Simulation summary

LDA gives B substituting for C in Hf2CSn MAX phase (P63/mmc) (1 in 8) (remark: doubtful) a density of states within about 0.4 eV of the Fermi level of 0.312 states/eV per atom.

PBE gives La substituting for Sr in SrIr2 (I41/amd) (under -1% of biaxial strain in the (001) plane, 25% La) a density of states within about 0.4 eV of the Fermi level of 0.865 states/eV per atom.

WC predicts that PtNiGe2 (Pmn2_1, No. 31) has a density of states within about 0.4 eV of the Fermi level of 0.323 states/eV per atom.

PBEsol predicts that CSi7 (Amm2, No. 38) has a density of states within about 0.4 eV of the Fermi level of 0.135 states/eV per atom.

rSCAN gives the point defect In_{Ta} in TaMoS3Se (P3m1, No. 156) (1 of 4 replaced) a density of states within about 0.4 eV of the Fermi level of 0.174 states/eV per atom.

r2SCAN gives MnCo3 (P4/mmm, No. 123) a density of states within about 0.4 eV of the Fermi level of 0.537 states/eV per atom, a spin polarisation near the Fermi level of -42.60 % and a largest spin moment on one atom of 3.340 μB. When Co0.75Mn0.25 (alloy, Fm-3m) is measured, the ordered moment is 0.6 μB (for Co, average moment).

PBE predicts that As substituting for O in CuO (P42/mmc) (1 in 16) has a density of states within about 0.4 eV of the Fermi level of 0.489 states/eV per atom.

PBE predicts that S substituting for P in Sc2PBr3 (P4/mmm) (1 in 4) has a density of states within about 0.4 eV of the Fermi level of 0.281 states/eV per atom.